Within HSE06+D3(BJ)-ATM, hexagonal ZnO [P63mc] is found to have a theoretical band gap of 2.34 eV. As measured, ZnO (phase not stated) has a band gap of 3.37 eV (intrinsic ZnO).
monoclinic MgGeTe3 [Pm] (+2.4% biaxial (001) strain at constant perpendicular cell length) was studied in PBE0, where its theoretical band gap equals 1.44 eV.
Within GFN1-xTB (tight binding), hexagonal WSSe [P-6m2] is found to have a theoretical band gap of 1.26 eV. Experimentally, WSSe (P3m1) has an optical gap of 1.89 eV (film, 1 layer, 4 K, reflectance contrast and photoluminescence).
Within hybrid DFT (HSE06), cubic HfNF [F-43m] (ε = -3.6% along [111], all other strain components zero) is found to have a theoretical band gap of 5.49 eV.
Mg2TiHfO6 [R3] was studied in DFT (PBE), where its theoretical band gap equals 3.77 eV.
SnGeO4 [Cmmm] (+0.75% biaxial strain in the (001) plane) was studied in DFT (PBEsol), where its theoretical band gap equals 0.86 eV.
monoclinic ordered Sn0.5Si0.5O2 [C2] was studied in PBEsol0, where its theoretical band gap equals 5.35 eV.
Within GW (G₀W₀@PBE), alpha-GaN ((0001) in-plane biaxial strain of +4.5%) is found to have a theoretical band gap of 1.77 eV. When unstrained GaN (P63mc) is measured, the band gap is 3.39 eV (300 K).
wurtzite AlSb was studied in PW91, where its theoretical band gap equals 0.97 eV. Experimentally, AlSb (zincblende, F-43m) has a band gap of 1.6 eV (0 K).
monoclinic Zn2InGaAl2O8 [Pm] was studied in PBE0@PBE (remark: doubtful: the step to a band edge, which was taken from another method's bands, may not hold here), where its theoretical band gap equals 4.35 eV.
B1 LiH ((111) in-plane biaxial strain of -3%) was studied in DFT-LDA, where its theoretical band gap equals 2.53 eV.
trigonal ordered Mg0.5Zn0.5O [P3m1] (P3m1 atomic arrangement with 50% mixed pairs) was studied in mBJ, where its theoretical band gap equals 3.58 eV. As measured, Mg0.5Zn0.5O (alloy, P63mc) has a band gap of 4.5 eV (film).
orthorhombic BiSbO2Te2 [Cmmm] was studied in RPBE, where its theoretical band gap equals 0.00 eV.
WSO6 [P4mm] was studied in hybrid DFT (HSE06), where its theoretical band gap equals 2.76 eV.
Within DFT (PBE), ScInN2 [P3m1] (+1.5% biaxial strain in the (0001) plane, other dimensions held) is found to have a theoretical band gap of 1.29 eV.
monoclinic Pb2ScTaS6 [C2/m] was studied in HSEsol, where its theoretical band gap equals 1.20 eV.
wurtzite GaAs (lattice fixed to that of AlAs) was studied in rSCAN, where its theoretical band gap equals 0.87 eV. Measurements on unstrained GaAs (zincblende, F-43m) find a band gap of 1.4 eV.
Within PBE0@PBE, wurtzite ZnSe is found to have a theoretical band gap of 2.87 eV. Measurements on it find a band gap of 2.8 eV (wurtzite, 300 K, direct).
rhombohedral RbLiTaNbO6 [R3m] was studied in hybrid DFT (HSE06), where its theoretical band gap equals 3.96 eV.
Within DFT-LDA, In2GaSeS3 [P3m1] (at 1.5 GPa) is found to have a theoretical band gap of 0.00 eV.
Hf2ZrTiO8 [Pm] (-3.6% uniaxial strain along [001]) was studied in hybrid DFT (HSE06), where its theoretical band gap equals 4.66 eV.
Within DFT-LDA, tetragonal PbSnSeTe [P4/mmm] (uniaxial [100] strain of +1.5%) is found to have a theoretical band gap of 0.00 eV.
orthorhombic ZnSnO3 [Ibam] was studied in PBE0@PBE, where its theoretical band gap equals 3.87 eV. In the lab, ZnSnO3 (phase not stated) shows a band gap of 3.5 eV (1e+20 carriers per cm³).
Within revPBE+D3(BJ), trigonal ordered SnS1.5Se0.5 [P3m1] ([11-20]–[1-100] shear strain: +2.25%) is found to have a theoretical band gap of 0.46 eV.